Formula; Symmetry; System; Theory; Theoretical bandgap [eV]; lab value
SrLaZn2Sb2; P-3m1, trigonal; in the SrLaCu2Sb2 lattice; HSE06; 0.00; -
calcium dioxide (CaO2); Pna21, orthorhombic; biaxial ε∥ = -2%, (001) plane; DSH; 8.25; -
Sr4ZnCdAs4; Cm, monoclinic; in the Ca4ZnCdAs4 lattice; PBEsol0; 1.94; -
K3RbGe2As4; Cm, monoclinic; uniaxial strain ∥ [100]: -1%; GLLB-SC; 2.10; -
Y4Zr4Pb3Sb; I4mm, tetragonal; -; HSE12s; 0.00; -
tetragonal barium molybdate(VI); -; -; PBEsol+U; 4.32; optical gap 4.5 eV (scheelite, powder, ball-milled 5 h at 500 rpm, crystallite size 24 nm, UV-Vis absorption)
HgCd2S2Te; P3m1, trigonal; -; HISS; 0.45; -
monoclinic silicon monoarsenide; -; -; r²SCAN+D3(BJ)+SOC; 1.17; band gap 1.45 eV (powder, diffuse reflectance)
Sc5Nb2O12; C2/m; -; PBEsol+DMFT; 0.00; -
Ti2W3N5; P-6m2, hexagonal; -; HSE06; 0.00; -
WMnNiAl; F-43m, cubic; -; rMS-RPBEl; 0.00; -
wolframite-type scandium orthotantalate; -; uniaxial strain ∥ [010]: -2%; HSE06; 5.80; -